## Ba4PdTe3 (Im-3m)
r²SCAN, of the electrons alone, at long wavelengths results
birefringence: 0.000
refractive index: 3.356

## LaLuN2 (R-3m)
r²SCAN+rVV10 results
formation energy: -1.78 eV per atom

## AlB2-type MgB2 (P6/mmm)
PBEsol, quasi-harmonic to first order results
mean linear thermal expansion at 300 K by PBEsol: 8.6 10⁻⁶/K
mean linear thermal expansion from 300 to 1000 K by PBEsol: 11.3 10⁻⁶/K
mean Grüneisen parameter at 300 K by PBEsol: 1.28
thermal pressure coefficient at 300 K by PBEsol: 3.65 MPa/K
measured: linear thermal expansion coefficient 8.3 10⁻⁶/K (298 K, approximate value)

## BaTa3Te3 (P63/m)
PBE results
magnetic moment: 0.00 μB per atom

## Ca3N2 (R-3c)
r²SCAN results
density-of-states mass of the electrons: 0.31 mₑ
electron mass in the lightest direction: 0.22 mₑ
electron mass in the heaviest direction: 0.38 mₑ
electrons' distance to the next band at their edge: 2.11 eV
density-of-states mass of the holes: 8.22 mₑ
hole mass in the lightest direction: 2.12 mₑ

## YbHgSn (P63mc)
r²SCAN results
phonon-limited resistivity at 300 K along the best direction: 33.56 μΩ cm

## LiAu(OH)2 (Ibam)
r²SCAN+D4 results
formation energy: -1.07 eV per atom

## lead telluride (PbTe) (P63/mmc)
r²SCAN+rVV10 results
density: 8.07 g/cm³
energy above competing phases: 11 meV/atom
cohesive energy: 3.26 eV/atom
measured: PbTe (Fm-3m): density 8.16 g/cm³ (300 K), cohesive energy 465 kJ/mol, or 2.41 eV per atom (heats of formation)

## Ca4PdAs2 (Cmmm)
r²SCAN+rVV10 results
volume: 30.4 Å³ per atom

## AcBiBr (Cmcm)
vdW-DF3-opt2 results
formation energy: -1.34 eV per atom

## TlBi3O4I2 (Amm2)
a fit to the RPA's screening (on r²SCAN's bands) results
inverse range of the screening: 1.23 Å⁻¹

## Mg5CdAs (P4/mmm)
r²SCAN+rVV10 results
width of the hyperbolic range of photon energy: 0.00 eV
chroma C*: 2
lightness L*: 83
redness a*: -2
yellowness b*: -1
least plasma energy over polarisations: 5.42 eV

## Bi3SCl7 (P3m1)
HSE06 results
calculated least direct gap: 3.62 eV

## ThRhAl (P-62m)
r²SCAN results
magnetic moment: 0.00 μB per atom

## AuZnIn (F-43m)
r²SCAN results
magnetic moment: 0.00 μB per atom

## Nb5Se4 (I4/m)
r²SCAN results
share of sunlight that a flat surface absorbs: 44 %
transmittance of daylight through a film 200 nm thick: 0.0 %
reflectance at 633 nm: 53 %
plasmonic quality −ε1/ε2 at 633 nm: 0.00
contrast of the reflectance between polarisations at 633 nm: 7 points

## Na3AuS2 (R-3c)
r²SCAN+rVV10 results
formation energy: -1.04 eV per atom

## BiPdTe (P213)
r²SCAN results
formation energy: -0.35 eV per atom

## CsAuCd4As2 (R-3m)
PBEsol results
phonon-limited resistivity at 300 K: 15.9 μΩ cm

## Na3HoCl6 (R3)
r²SCAN results
volume: 25.9 Å³ per atom
measured: Na3HoCl6 (P21/c): volume 25.39 Å³/atom (293 K, diffraction)

## magnesium oxide (MgO)
r²SCAN results
magnetic moment: 0.00 μB per atom

## NaCaBiSe3 (Cm)
r²SCAN+rVV10 results
formation energy: -1.33 eV per atom

## SrCaCdO3 (C2/m)
HSE06 results
formation energy: -2.25 eV per atom

## cesium chromium tribromide (CsCrBr3) (C2/c), element: Cr
PBEsol+U+V (U and V by linear response) results
largest moment of an atom by PBEsol+U+V: 3.59 μB

## LuScS2 (R-3m)
anisotropic Eliashberg theory in PBEsol results
superconducting temperature by anisotropic Eliashberg theory: 5.4 K

## Ag4CuI4Br (I4)
r²SCAN+rVV10 results
formation energy: -0.23 eV per atom

## LiSrBi2Br (Pmmn)
r²SCAN+rVV10 results
density: 6.82 g/cm³
energy above competing phases: 40 meV/atom
cohesive energy: 3.12 eV/atom
states at Fermi level: 0.28 per eV per atom

## CaPtP (Pmc21)
r²SCAN+rVV10 results
formation energy: -1.27 eV per atom

## double perovskite Ba2LuIrO6
r²SCAN results
volume: 14.2 Å³ per atom

## FeNiSi2 (P21), (001) surface, no spin
r²SCAN results
surface energy: 2.13 J/m²

## SrCaAs2 (P-62m), temperature: 300, grain: 50, mass of: Sr, mass: 40.1
Boltzmann equation in r²SCAN+rVV10, with Sr's mass set to 40.1 results
share of the lattice thermal conductivity that is tunnelling between modes at 300 K by the Boltzmann equation in r2SCAN, with one element's mass changed: 5 %
share of the heat-carrying phonons' scattering that is by four-phonon collisions at 300 K by the Boltzmann equation in r2SCAN, with one element's mass changed: 5 %
free path beyond which half of the heat is carried at 300 K by the Boltzmann equation in r2SCAN, with one element's mass changed: 38.7 nm
mean lattice thermal conductivity in grains of 50 nm at 300 K by the Boltzmann equation in r2SCAN, with one element's mass changed: 2.55 W/(m K)

## Na4SnSb3 (Pmm2)
r²SCAN+rVV10 results
least plasma energy over polarisations: 2.14 eV
share of sunlight that a flat surface absorbs: 43 %
plasmonic quality −ε1/ε2 at 633 nm: 0.59
reflectance at 633 nm: 53 %